Formula & Symmetry & System & expt. & Theory & Remark & Result \\
\hline
BaBi₂W₄O₁₆ & C2/c & - & - & HSE & - & calculated least direct gap 4.47 eV \\
TiFe14Al & Cmmm & - & - & r²SCAN & - & net magnetic moment 2.12 μB/atom \\
NaGeBO4 & I-4 & - & - & HSE & - & calculated least direct gap 6.89 eV; calculated band gap with spin-orbit coupling 6.53 eV \\
γ-molybdenum monocarbide(20-21) slab & P-6m2 & - & - & r²SCAN & - & surface energy 3.42 J/m2 \\
BaCu₅As₃ & Cmcm & - & - & r²SCAN & - & bulk modulus 91 GPa \\
pyrochlore La2Hf2O7 & Fd-3m & - & La2Hf2O7 (Fd-3m): band gap = 5.6 eV (film, photoconductivity) & HSE & - & calculated band gap 5.98 eV \\
Th₄P₃S & R-3m & - & - & derived from the RPA on the volume (on r²SCAN's orbitals) & - & mass of Th per volume by the RPA 7.94 g/cm³ \\
W2CoB2 & Immm & (010) surface, no spin & - & r²SCAN & - & surface energy 3.51 J/m2 \\
Rb₂LiScF₆ & Fm-3m & - & - & QSGW & - & least direct gap by QSGW 14.43 eV \\
ordered MgSe₀.₅S₀.₅ & R3m & - & - & diffusion Monte Carlo on cohesion (with LDA's fixed nodes, against r²SCAN) & - & correction by diffusion Monte Carlo to the cohesive energy -0.04 eV per atom \\
2H-barium cobaltite & - & - & BaCoO3 (P-6m2): volume = 13.11 Å³/atom (diffraction) & r²SCAN & - & volume 13.0 Å³/atom \\
Pb₃Ti₂O₇ & I4/mmm & - & - & an optimally tuned hybrid (PBE-based) & - & tuned share of exact exchange at short range 15.1 %; spread of the Wannier function that it's tuned on 2.34 Å² \\
triclinic CaSi₂O₅ & - & - & formation enthalpy = -2483 kJ/mol, or -3.217 eV per atom (by high-temperature oxide melt calorimetry) & r²SCAN & - & formation energy -3.12 eV/atom \\
Mn₃Pd₁₂Cd & P4/mmm & - & - & r²SCAN & - & volume 15.1 Å³/atom \\
Ni6GaSn & P4/mmm & spins: c & - & r²SCAN with spin-orbit coupling & - & band gap by r2SCAN with spin-orbit coupling 0.00 eV \\
Zr₃S₄ & Cmmm & - & - & r²SCAN & - & net magnetic moment 0.00 μB/atom \\
Th₂Al₃Si & Pmm2 & - & - & r²SCAN & - & net magnetic moment 0.00 μB/atom \\
half-Heusler YPdSb & - & - & - & the relaxation of a second structure type (r²SCAN+rVV10) & - & calculated change of the functional's gap to the PbFCl-type form -0.28 eV; change of volume to the PbFCl-type form -4.2 % \\
Li₃Cr₂(PO₄)₂F₂ & P-1 & - & - & r²SCAN+U & - & volume 10.6 Å³/atom \\
GdZnAlGe₂(10-12) slab & P3m1 & - & - & GGA-PBEsol & - & surface energy 0.97 J/m2 \\
Na₂LiCu(CO₃)(PO₄) & P2₁/m & - & - & r²SCAN+U & - & formation energy -2.06 eV/atom \\
YIrAl & Pnma & - & - & r²SCAN & - & density 8.93 g/cm³; energy above competing phases -22 meV/atom; cohesive energy 5.96 eV/atom; states at Fermi level 0.55 per eV per atom \\
wurtzite lanthanum nitride & P6₃mc & - & LaN (rocksalt (B1), Fm-3m): bulk modulus = 135 GPa (powder, 300 K, high-pressure XRD) & r²SCAN+rVV10 & - & bulk modulus 92 GPa \\
O3-NaTiO₂(10-17) slab & - & - & - & r²SCAN & - & surface energy 0.97 J/m2 \\
tetragonal strontium tungstate & - & - & density = 6.35 g/cm³ (scheelite, calculated from X-ray cell) & HSE & - & calculated least direct gap 6.18 eV; density 6.27 g/cm³; energy above competing phases -134 meV/atom \\
PtVO₄ & I4₁md & - & - & r²SCAN+U+rVV10 & - & calculated band gap 0.87 eV \\
β-Ca₃Al₂N₄ & - & - & Ca3Al2N4 (monoclinic, first polymorph): density = 3.097 g/cm³ (single crystal, calculated from X-ray cell) & r²SCAN & - & density 3.21 g/cm³; energy above competing phases -10 meV/atom; cohesive energy 4.96 eV/atom \\
HfWO₄ & Cmmm & - & - & r²SCAN & the magnetic order is undecided & largest atomic moment 0.94 μB; magnetisation 0.32 T; lead of parallel spins over the best other order -2 meV per magnetic atom \\
wurtzite lithium bromide & P6₃mc & - & LiBr (Fm-3m): volume = 20.81 Å³/atom (diffraction) & r²SCAN+rVV10 & - & volume 24.5 Å³/atom \\
TaMoO₅ & C2/c & - & - & spin-polarised G0W0 from HSE06 (with r²SCAN+U's spin-orbit coupling added) & - & splitting of the conduction edge between the spins by G0W0 from HSE06 with spin-orbit coupling 0.30 eV; band gap by G0W0 from HSE06 with spin-orbit coupling 1.74 eV; margin from the conduction edge up to the lowest empty d level by G0W0 from HSE06 with spin-orbit coupling 0.00 eV \\
Cs₂SiP₂ & Ibam & - & - & r²SCAN & - & bulk modulus 20 GPa \\
FeSbTe & P2₁/c & spin-restricted & FeSbTe (arsenopyrite type, P21/c): density = 7.97 g/cm³ (298 K, X-ray density) & r²SCAN & - & density 8.24 g/cm³; cohesive energy 3.14 eV/atom \\